Calculated properties

compound & space group & system & expt. & functional & remark & result \\
\hline
magnesium oxide & No. 225 & biaxial ε_∥ = +2.4%, (111) plane & - & DFT (LDA) & - & strain energy 12.10 meV per atom; half-trace of the in-plane stress tensor (compression negative) 9.200 GPa \\
BiAlO3 & No. 155 & - & - & MACE-MPA-0 (machine-learned potential) & - & volume per atom 12.5 Å³ per atom \\
chalcopyrite ZnSiAs2 & I-42d & - & - & DFT (PBEsol) & - & lowest zone-center optical phonon frequency (negative if imaginary) 70.89 cm-1 \\
germanium selenide & - & nanosheet, +1% in-plane uniaxial strain perpendicular to the shortest lattice vector & - & hybrid DFT (HSE06) & - & CBM depth below vacuum 3.16 eV \\
α-quartz silica & No. 154 & [0001] axis strained by +2.25%, remaining dimensions unchanged & unstrained SiO2 (P42/mnm): optical gap = 8.75 eV (single crystal, 290 K, optical absorption threshold) & HSE06@PBE & - & theoretical smallest direct gap 7.901 eV \\
Ir2CoAl3 & No. 12 & uniaxial [010] strain of -1.2% & - & DFT (r2SCAN) & - & total magnetic moment per atom 0.09 μB/atom \\
ZrTiS4 & No. 164 & biaxial ε_∥ = -1.2%, (0001) plane & - & DFT (LDA) & without LO-TO splitting & highest-frequency Γ mode without LO–TO splitting 386 cm-1 \\
Ti2SeS & No. 26 & - & - & DFT (LDA) & - & volume per atom 15.4 Å³ per atom \\
Ba2HfO4 & No. 139 & [001] axis strained by -3%, remaining dimensions unchanged & - & DFT (PBEsol) & - & strain energy 11.08 meV per atom; axial stress under uniaxial loading (tensile positive) -7.296 GPa \\
nickel phosphorus trisulfide & No. 12 & biaxial ε_∥ = +1%, (001) plane & - & r2SCAN+rVV10 & - & total magnetic moment per atom 0.00 μB/atom \\
WMoSeSTe2 & P3m1 & - & - & DFT (LDA) & - & theoretical smallest direct gap 0.828 eV \\
Li2CdSiS4 & I-4 & - & - & DFT (PBE) & without LO-TO splitting & highest-frequency Γ mode without LO–TO splitting 488 cm-1 \\
aluminum nitride & No. 194 & pressurized to 2 GPa & AlN (P63mc) at ambient pressure: volume = 10.43 Å³/atom (diffraction) & rev-vdW-DF2 & - & volume per atom 14.3 Å³ per atom \\
titanium monosilicide & No. 65 & - & - & PET-MAD-S 1.6 (machine-learned potential) & - & volume per atom 14.5 Å³ per atom \\
Ni3Cu3Sn2 & No. 25 & uniaxial [001] strain of +1.2% & - & DFT (PBE) & - & maximum first-shell bond length around nickel 2.857 Å; avg. transverse strain ε_T -0.439 % \\
Gd2GaAlO6 & Cm & - & - & DFT (PBEsol) & - & heat of formation -3.03 eV per atom \\
ZrW2Mo & P2/m & - & - & PW91 & - & volume per atom 17.1 Å³ per atom \\
Ba2CoMoO6 & P4/mmm & - & - & DFT (PBEsol) & - & total magnetic moment per atom 0.29 μB/atom \\
hexagonal zinc selenide & - & - & band gap = 2.8 eV (wurtzite) & HSE06@PBE & - & theoretical smallest direct gap 2.421 eV \\
ZrGeSi2O8 & No. 143 & pressurized to 4 GPa & - & DFT (PBE) & - & volume per atom 17.2 Å³ per atom \\
RbBr2I & No. 123 & - & - & DFT (PBE) & - & heat of formation -0.92 eV per atom \\
BaPd2As2 & No. 123 & - & - & MS2 & doubtful: it includes the strain energy of another functional's geometry & heat of formation -0.81 eV per atom \\
NbS2 & - & sheet, +3% uniaxial strain in its plane, at right angles to a shortest lattice vector & - & rSCAN & - & density of states N(E) averaged over approximately E_F ± 0.2 eV 0.896 states/eV per atom \\
Ca2TiSnO6 & P4/mmm & at 9 GPa & - & DFT (r2SCAN) & doubtful & conduction-band effective mass 0.66 m₀ \\